Simulation summary

Ba3Rh4Ge16 (I4/mmm); r2SCAN; G 25.1 GPa; modulus of elasticity 68.6 GPa; Poisson's coefficient ν 0.37; mass per unit volume 6.89 g cm⁻³; bulk modulus 85.8 GPa; elastic anisotropy (universal index) 0.35
YWO4Br (P-1); r2SCAN; G 24.9 GPa; modulus of elasticity 64.8 GPa; Poisson's coefficient ν 0.30; mass per unit volume 5.51 g cm⁻³; bulk modulus 53.6 GPa; elastic anisotropy (universal index) 1.6
α-cristobalite silicon(IV) oxide (P4_12_12); r2SCAN; G 42.7 GPa; modulus of elasticity 65.4 GPa; Poisson's coefficient ν -0.23; mass per unit volume 2.32 g cm⁻³; bulk modulus 14.5 GPa; elastic anisotropy (universal index) 1.3; vs experimental value: shear modulus = 39.1 GPa (Hill average of Brillouin-scattering elastic constants), Young's modulus = 65.2 GPa (Hill average of Brillouin-scattering elastic constants), Poisson's ratio = -0.169 (alpha cristobalite), density = 2.26 g/cm³ (cristobalite, X-ray density, phase in fly ash sintered at 1200 C, X-ray diffraction), bulk modulus = 16.4 GPa (Hill average of Brillouin-scattering elastic constants)
Zr3Cr2Mn7 (R-3m); r2SCAN; G 73.0 GPa; modulus of elasticity 169 GPa; Poisson's coefficient ν 0.16; mass per unit volume 6.56 g cm⁻³; bulk modulus 81.8 GPa; elastic anisotropy (universal index) 0.17